Simulation summary

When SrGa6 (space group P4/mmm) is calculated with r²SCAN, the volume per atom is 20.8 A^3/atom.
When Ag2F5 (space group C2/c, monoclinic) is calculated with r²SCAN (remark: doubtful: it relaxed to a cell whose proportions differ from the given one's by over 8%), the volume per atom is 14.4 A^3/atom. In experiments on Ag2F5 (P-1), the volume is 13.96 Å³/atom (diffraction).
When BaAl2O4 (barium aluminate) (space group C2, monoclinic) is calculated with rigid-ion Morse (force field), the volume per atom is 14.8 A^3/atom. In the lab, BaAl2O4 (P6322) shows a volume of 14.82 Å³/atom (diffraction).
When InGa3Al2N6 (space group C2, monoclinic) is calculated with HSE06, the volume per atom is 11.6 A^3/atom.
When Ca3RhGa3Ge2 (space group P-62m, hexagonal) is calculated with PET-OMAD-S (machine-learned potential), the volume per atom is 19.5 A^3/atom.
We ran GGA-PBEsol on Al2NAs (space group Pmn2_1, orthorhombic) and found that its volume per atom is 15.3 A^3/atom.
We ran GGA-PBEsol on Y3ScO6 (space group R-3, rhombohedral) and found that its volume per atom is 13.9 A^3/atom.
When Pt2GeSi (space group Pmma) is calculated with GGA-PBEsol, the volume per atom is 15.0 A^3/atom.
When Be2SnSiP4 (space group I-4) is calculated with PET-OMat-S+D3(BJ) (machine-learned potential), the volume per atom is 17.7 A^3/atom.
When ScCoFeGe2 (space group I-4m2) is calculated with r²SCAN, the volume per atom is 14.7 A^3/atom.
We ran GGA-PBEsol on BaGa4O7 (space group P63/m) and found that its volume per atom is 12.7 A^3/atom.
When Sr4In2Au6SnGe7 (space group I-42m, tetragonal) is calculated with HSE06, the volume per atom is 22.6 A^3/atom.
When Ba3SnTe4 (space group Pmm2, orthorhombic) is calculated with PET-OMAD-S (machine-learned potential), the volume per atom is 39.9 A^3/atom.
We ran r²SCAN on Ta8CuAuAlGa (space group P422, tetragonal) and found that its volume per atom is 17.0 A^3/atom.
We ran HISS on Ti3Pt4Si4 (space group Immm, orthorhombic) and found that its volume per atom is 14.9 A^3/atom.
When Ra2TeH2 (space group I4/mmm, tetragonal) is calculated with GGA-PBEsol, the volume per atom is 28.0 A^3/atom.
When Hf (space group Im-3m) is calculated with HSE06, the volume per atom is 22.7 A^3/atom. Experiment gives Hf (P63/mmc) a volume of 22.35 Å³/atom (diffraction).
We ran PET-MAD-S 1.6 (machine-learned potential) on B4PAs2Sb (space group R3m, rhombohedral) and found that its volume per atom is 14.3 A^3/atom.
When Cd2Ir2AlSn3 (space group Cm, monoclinic) is calculated with r²SCAN, the volume per atom is 20.1 A^3/atom.
When Cu2MoBr6 (space group R-3, rhombohedral) is calculated with rVV10, the volume per atom is 26.1 A^3/atom.
When CdHg4SeS4 (space group P1, triclinic) is calculated with r²SCAN, the volume per atom is 26.7 A^3/atom.
When Ag2SeS3Ta2O14 (space group Pm) is calculated with r2SCAN+D3(BJ), the volume per atom is 13.6 A^3/atom.
When Pb2CdSTe2 (space group P-3m1, trigonal) is calculated with r2SCAN+rVV10, the volume per atom is 29.1 A^3/atom.
When Nb3N2 (space group R-3c) is calculated with PET-MAD-S 1.6 (machine-learned potential), the volume per atom is 12.5 A^3/atom.